Computed values

Formula & Space group & System & Functional & Result & measured \\
\hline
PrPd2Sb & Fm-3m & - & a learned potential, on a structure that the potential relaxed and DFT didn't & volume of the MLFF-optimized structure without DFT optimization 19.94 Å3/atom; ΔE$_f$ with both energy and relaxation from an ML potential instead of DFT -0.898 eV atom⁻¹; MLP-predicted formation energy with respect to competing phases for a structure relaxed by the MLP only, without DFT 114 meV atom⁻¹ & - \\
lanthanum palladium germanide (LaPdGe$_2$) & #63 & - & r2SCAN & formation energy -0.9 eV atom⁻¹ & - \\
AlOF & Pmn21 & - & r2SCAN & computed electronic band gap 5.4 eV & - \\
NbSe$_2$Br$_2$ & #12 & - & r²SCAN with independent particles and HSE06's gap & polarization anisotropy of the absorption onset 1.07 eV & - \\
RbNaNb2O6 & P4mm & - & GW (G0W0@r²SCAN) & computed electronic band gap 3.4 eV & - \\
sodalite-type aluminium phosphate & #218 & - & r²SCAN, of the electrons alone, at long wavelengths & refractive index anisotropy (Δn) 0.000; refractive index 1.361 & AlPO4 (berlinite, P3121): refractive index 1.524 (mean of ordinary and extraordinary indices, wavelength not clearly stated) \\
Li$_6$Pt$_7$Al$_{16}$ intermetallic & #225 & - & PBEsol & theoretical density 6.77 g/cm3; DOS at the Fermi level 0.20 per eV per atom & - \\
La$_3$Ge$_6$N$_{11}$ & #100 & - & HSE06 & computed minimum direct band gap 4.28 eV & - \\
Ti$_2$TaAu intermetallic & #225 & - & r2SCAN & net magnetization 0.0 μ_B/atom & - \\
ZrGeTe$_3$Se & #11 & - & HSE06 & computed minimum direct band gap 0.42 eV; computed fundamental gap including spin–orbit effects 0.37 eV & - \\
Bi$_2$OS$_2$ & #129 & start: r²SCAN & G0W0@r²SCAN & smallest direct quasiparticle gap from G0W0 on top of r2SCAN 1.35 eV; E$_g$,dir − E$_g$ (G0W0 on r2SCAN) 0.00 eV & optical gap 0.99 eV (from a Tauc plot that assumes a direct transition, at an unstated temperature, by diffuse reflectance, on a powder) \\
magnesium zinc tungsten nitride (Mg$_2$ZnWN$_4$) & #121 & - & HSE06 & computed minimum direct band gap 3.72 eV; computed fundamental gap including spin–orbit effects 3.21 eV & - \\
BaMgGa$_3$ intermetallic & #119 & - & r2SCAN & theoretical density 5.20 g/cm3; formation energy with respect to competing phases -2 meV atom⁻¹; cohesive energy per atom 2.91 eV atom⁻¹; DOS at the Fermi level 0.37 per eV per atom & - \\
2H β-copper(I) thiocyanate & - & - & HSE06 & computed electronic band gap 3.2 eV & band gap 3.6 eV \\
ScNiAl4 & Cmcm & - & r2SCAN & theoretical density 3.66 g/cm3; formation energy with respect to competing phases 32 meV atom⁻¹; cohesive energy per atom 4.37 eV atom⁻¹; DOS at the Fermi level 0.32 per eV per atom & - \\
CsNa$_2$Au$_3$Bi$_2$ intermetallic & #166 & - & r²SCAN+rVV10 & atomic volume 29 Å3/atom & - \\
SnP$_2$S$_6$ & #146 & - & HSE06 & computed minimum direct band gap 2.36 eV & - \\
LiAgCrO4 & R3 & - & r²SCAN+rVV10 & formation energy -1.6 eV atom⁻¹ & - \\
barium mercury oxide (BaHg$_2$O$_2$) & #63 & - & r²SCAN+rVV10 & atomic volume 21 Å3/atom & - \\
sodium zinc arsenide (NaZnAs) & #129 & - & r²SCAN with spin-orbit coupling & signed inversion gap at the r2SCAN level (positive if normal, negative if inverted) 0.95 eV & - \\
bismuth copper sulfide (BiCuS$_2$) & #166 & - & HSE06 & computed electronic band gap 1.1 eV & BiCuS2 (Pnma): band gap 1.65 eV \\
scandium gallium oxide (Sc$_3$GaO) & #221 & - & r2SCAN & theoretical density 4.49 g/cm3; formation energy with respect to competing phases -27 meV atom⁻¹; cohesive energy per atom 5.19 eV atom⁻¹; DOS at the Fermi level 0.58 per eV per atom & - \\
Th$_2$Zn intermetallic & #140 & - & LDA & atomic volume 25 Å3/atom & volume 27.15 Å³/atom (diffraction) \\
Tl$_2$TeCl$_6$ & #225 & - & r²SCAN+rVV10 & atomic volume 28 Å3/atom & volume 28.68 Å³/atom (diffraction) \\